DFT results

hybrid DFT (HSE06) run on Sr3Fe2O5 [Immm, #71] finished: largest local spin magnetic moment μ_spin = 3.556 μB; vs experiment: ordered moment 2.76 μB (for Fe, at 1.4 K, by neutron diffraction, on a powder)
DFT (r2SCAN) run on Cr2Se3 [R-3c, #167] finished: largest local spin magnetic moment μ_spin = 3.078 μB; vs experiment: Cr2Se3 (R-3): ordered moment 2.6 μB (for Cr, 6.5 K, quoted from the magnetic structure study of Adachi et al.)